Simulation summary

SrPd2SiAs in I4mm, on the lattice of SrPd2SiP / HSE12 / DOS within ~0.2 eV of E_F: 0.303 states/eV per atom
ZnHg2CdTe4 in P-4m2, tetragonal, -1% biaxial strain in the (110) plane / GW (G₀W₀@HSE06) / calculated E_g^dir: 0.906 eV
ZnAg2Cl4 in I-4, tetragonal / DFT-LDA / mean atomic volume: 23 A^3/atom
anticotunnite lithium sulfide, -1.5% biaxial strain in the (100) plane / r2SCAN meta-GGA / mean atomic volume: 14 A^3/atom; vs lab value: unstrained Li2S (Fm-3m): volume 15.62 Å³/atom (diffraction)
NiPdIrTa in I-4m2, tetragonal / GGA-PBEsol / lowest ω_opt(Γ) (< 0 if imaginary): 126.9 cm⁻¹
AlNiZr in P63/mmc, hexagonal / PET-OMat-S (machine-learned potential) / mean atomic volume: 16 A^3/atom
BaCaHgF6 in Imm2 / GGA-PBEsol / lowest ω_opt(Γ) (< 0 if imaginary): 65.72 cm⁻¹ / mean clamped-ion dielectric constant: 2.787 / long-wavelength index of refraction (isotropic average): 1.669
Pb3SnO6 in R-3, +2% uniaxial strain along [11-20] / GGA-PBEsol (remark: without LO-TO splitting) / top zone-centre optical mode: 626 cm⁻¹